Computed values

| compound | symmetry | functional | V/N [Å3/atom] | observed |
|---|---|---|---|---|
| AgMoAsS | #186 | r2SCAN meta-GGA | 18.9 | - |
| Ti4La5N10 | #139 | r2SCAN meta-GGA | 14.6 | - |
| TiAu2Cu2O4 | #4 | r2SCAN+U | 12.3 | - |
| NiTe2 | #58 | r2SCAN+rVV10 | 22.4 | NiTe2 (P-3m1): volume 22.94 Å³/atom (diffraction) |
| OsRuTiO6 | #102 | r2SCAN+U | 10.7 | - |
| Y2ZrGeTe6 | P2 | r2SCAN+rVV10 | 32.7 | - |
| ZrBi2CaS6 | #166 | r2SCAN meta-GGA | 25.6 | - |
| FeCo2Pd3 | Cmmm | r2SCAN meta-GGA | 13.4 | - |
| Pd6B | #15 | r2SCAN meta-GGA | 14.0 | - |
| VTi | #221 | r2SCAN meta-GGA | 16.2 | - |
| WGa2N4 | #91 | r2SCAN meta-GGA | 10.9 | - |
| GaIn3Fe2O9 | #63 | r2SCAN+U+rVV10 | 11.6 | - |
| SnNi2O5 | #13 | r2SCAN+U+rVV10 | 10.4 | - |
| Hf2CuO5 | #62 | r2SCAN meta-GGA | 12.4 | - |
| In5AlO4 | C2/m | r2SCAN meta-GGA | 16.5 | - |
| Ni3Mg3CuLiO8 | #12 | r2SCAN+U | 9.0 | - |
| Zr7Ir2B10 | Cmmm | r2SCAN meta-GGA | 11.8 | - |
| Rh12Mn2P7 | #174 | r2SCAN meta-GGA | 13.8 | - |
| AgNiCa2 | #62 | r2SCAN meta-GGA | 24.9 | - |
| Al5CaP3 | #14 | r2SCAN meta-GGA | 20.4 | - |
| Si7C | #215 | r2SCAN meta-GGA | 17.3 | - |
| AlPO4 | P4/m | r2SCAN meta-GGA | 9.7 | AlPO4 (P3121): volume 12.89 Å³/atom (diffraction) |
| Fe14O21·3H2O | #5 | r2SCAN+U+rVV10 | 9.3 | - |
| MnCsIO6 | #11 | r2SCAN+U | 14.1 | - |
| Mo3N4 | Pbcn | r2SCAN+rVV10 | 10.8 | - |
| SnLu6Sr6Rb8Te7O42 | #2 | r2SCAN meta-GGA | 13.8 | - |
| Sn2CuFe7Ti4Ge2 | #35 | r2SCAN meta-GGA | 13.5 | - |
| TiTe | #62 | r2SCAN+rVV10 | 21.9 | TiTe (P63/mmc): volume 20.34 Å³/atom (diffraction) |
| V3Mg4O7 | #148 | r2SCANh | 9.5 | - |
| IrLiK2H6 | #164 | r2SCAN meta-GGA | 13.9 | - |
| Ir5Ni5Ba7Rb3O30 | #160 | r2SCAN meta-GGA | 13.7 | - |
| Au2Ba2Ge15 | #82 | r2SCAN meta-GGA | 25.4 | - |